DFT results

[HSE] cubic CdCa3Se4 [No. 221]: calculated band gap = 0.4 eV
[r²SCAN] tetragonal Pd3Co2Fe [No. 123]: calculated band gap = 0.0 eV
[GW (G0W0 from r²SCAN)] orthorhombic KVO3·H2O [No. 33]: calculated band gap = 5.6 eV
[r²SCAN] hexagonal Be5MnHf3 [No. 189]: calculated band gap = 0.0 eV
[HSE] NaSr2SbTe [P4/nmm]: calculated band gap = 1.3 eV
[HSE] orthorhombic MoWS4 [No. 62]: calculated band gap = 1.6 eV [lab value: MoWS4 (alloy, P63/mmc): band gap 1.4 eV (photoluminescence at ambient conditions)]
[HSE] orthorhombic WScYN4 [No. 62]: calculated band gap = 3.1 eV
[HSE] monoclinic Zn24Se6S17 [No. 6]: calculated band gap = 2.6 eV
[HSE] monoclinic LiSbO2 [No. 15]: calculated band gap = 3.6 eV
[HSE] AuGaO2 [R-3m]: calculated band gap = 1.1 eV
[r²SCAN] monoclinic Sr3SnO6 [No. 14]: calculated band gap = 3.3 eV
[HSE] SnGe4 [I41/a]: calculated band gap = 0.3 eV
[r²SCANh] Mg16TcAs7N24 [Pm]: calculated band gap = 1.7 eV
[r²SCANh] monoclinic IrSn5Ga19O40 [No. 8]: calculated band gap = 1.9 eV
[HSE06+D3] orthorhombic ZnMg2Cs3As3 [No. 59]: calculated band gap = 1.4 eV
[r²SCAN] rhombohedral NbNaN2 [No. 146]: calculated band gap = 2.6 eV